First-principles data

Calculations on crednerite MnCuO2 with vdW-DF2 yield a calculated band gap of 0.79 eV.

With GGA-PBE, we obtain for MgLiPO4 (space group Pnma, no. 62) a calculated band gap of 5.45 eV.

Calculations on trippkeite (CuAs2O4) with HSEsol yield a calculated band gap of 3.41 eV.

With r2SCANh, we obtain for Fe2MnGa (space group Fm-3m) a calculated band gap of 0.00 eV.

With G₀W₀@r2SCAN, we obtain for Bi2O2Se (space group I4/mmm, no. 139) (at the r²SCAN equilibrium geometry) a calculated band gap of 1.19 eV.

Calculations on orthorhombic CaCl2 (space group Pnnm) with rev-vdW-DF2 yield a calculated band gap of 5.39 eV. Measurements on it find a band gap of 10.5 eV (single crystal, XPS and quantum yield).

Calculations on perovskite ScSmO3 (at the r²SCAN equilibrium geometry) with PBEsol-1/2 (remark: 4f levels left out) yield a calculated band gap of 6.62 eV. As measured, ScSmO3 (Pnma) has an optical gap of 5.55 eV (from extrapolating the direct absorption edge, at an unstated temperature, by spectroscopic ellipsometry, on a film).

With HSE, we obtain for LuCd4O10B3 (space group Cm, no. 8) (at the r²SCAN equilibrium geometry) a calculated band gap of 3.72 eV.

With PBE0, we obtain for BaTi4O9 (space group Pmmn) a calculated band gap of 5.25 eV. When it is measured, the band gap is 3.7 eV.

Calculations on InTlP2Se6 (space group P-1, no. 2) with SCAN yield a calculated band gap of 1.79 eV.

Calculations on ZnBi2B2O7 (space group Pba2, no. 32) (at the r²SCAN equilibrium geometry) with G₀W₀@r2SCAN yield a calculated band gap of 4.34 eV. In experiments on ZnBi2B2O7 (phase not stated), the band gap is 3.03 eV.

With HLE17, we obtain for Lu7CsSe11 (space group Cmce, no. 64) (structure relaxed with r2SCAN+rVV10) a calculated band gap of 2.55 eV.

With r2SCAN with spin-orbit coupling, we obtain for M'-YTaO4 (space group P2/c) (on the r2SCAN structure) a calculated band gap of 4.56 eV. In the lab, it shows a band gap of 5.1 eV (powder, absorption edge and luminescence excitation).

Calculations on Fe2Se3O9 (space group P63/m, no. 176) with HSE06+D3 (remark: D3 may have made this false) yield a calculated band gap of 3.70 eV.

Calculations on chalcopyrite GaCuSe2 (at the r²SCAN equilibrium geometry) with HSE06 with spin-orbit coupling yield a calculated band gap of 1.29 eV. Experimentally, it has a band gap of 1.63 eV (chalcopyrite, 298 K, one of two listed values).

With AM05, we obtain for rhombohedral perovskite CsGeI3 a calculated band gap of 0.85 eV. When it is measured, the band gap is 1.6 eV.

Calculations on HgIn2S4 (space group Fd-3m) with HSE06, corrected for spin-orbit coupling yield a calculated band gap of 1.45 eV. Measurements on it find a band gap of 2.0 eV (spinel).

Calculations on K4Nb6O17 (space group Pna21) (on the r2SCAN structure) with G₀W₀@r2SCAN yield a calculated band gap of 4.73 eV. Measurements on K4Nb6O17 (Pna21) find a band gap of 3.5 eV (layered).

Calculations on trigonal Se with HSE yield a calculated band gap of 2.41 eV. Experiment gives it a band gap of 1.79 eV (hexagonal, polycrystal, 298 K, indirect, from fit to absorption edge, photovoltaic absorption edge).

Calculations on SrBi2O6 (space group P-31m) (on the r2SCAN structure) with r2SCANh yield a calculated band gap of 2.55 eV. As measured, SrBi2O6 (P-31m) has an optical gap of 2.0 eV (diffuse reflectance).

Calculations on Mo4Y2O15 (space group P21/c, no. 14) with HSE yield a calculated band gap of 4.95 eV. When it is measured, the optical gap is 3.5 eV (roughly, from a Tauc plot for an indirect gap, at an unstated temperature, by diffuse reflectance, on a powder).

Calculations on SnTl2S3 (space group C2/m, no. 12) with B3LYP yield a calculated band gap of 2.15 eV. Experiment gives it a band gap of 1.44 eV (indirect).

Calculations on Th3P4-type La3Te4 with LAK yield a calculated band gap of 0.00 eV.

With rVV10, we obtain for BeTe (space group F-43m) a calculated band gap of 2.00 eV. In the lab, it shows a band gap of 2.8 eV.